Compound & Space group & Theory & Volume [Å³/atom] & experimental value \\
\hline
Ge1 Te2 & I$\bar{4}$2d & HSEsol & 33.5 & - \\
Co2 Fe1 & P4/mmm & r2SCAN & 11.2 & - \\
Mn3 Ni1 & P$\bar{4}$m2 & r2SCAN & 13.0 & - \\
C4 O3 Zr8 & R$\bar{3}$m & r2SCAN & 13.5 & - \\
RbHg2Br5 & P21/m & r2SCAN+rVV10 & 32.5 & - \\
β-Al2TiO5 & Cmcm & HSE06+D3 & 9.9 & - \\
Ag1 Cs2 Nb1 Se4 & Fddd & r2SCAN & 36.2 & volume = 34.89 Å³/atom (diffraction) \\
S4 Se1 Te2 Y4 & C2/m & r2SCAN+rVV10 & 26.5 & - \\
MnV4O12 & C2 & r2SCAN+U & 13.6 & - \\
Bi1 S2 Tl1 & R$\bar{3}$m & r2SCAN & 27.3 & volume = 26.59 Å³/atom (295 K, diffraction) \\
In1 Na1 S2 & R$\bar{3}$m & r2SCAN+rVV10 & 20.7 & volume = 20.76 Å³/atom (diffraction) \\
γ-Ba$_{4}$Ta$_{2}$O$_{9}$ & P6$_{3}$/m & HSE06 & 17.7 & volume = 17.83 Å³/atom (diffraction) \\
Ca4 N4 Ti1 & P$\bar{1}$ & r2SCAN & 15.7 & volume = 15.77 Å³/atom (diffraction) \\
Ba1 Mg1 Si1 & Pnma & HSE06 & 27.7 & Ba1 Mg1 Si1 (P4/nmm): volume = 27.88 Å³/atom (diffraction) \\
Al8 Zn1 & I4/mmm & r2SCAN & 15.7 & - \\
Al1 Sc3 Si2 & Cmcm & r2SCAN & 19.0 & - \\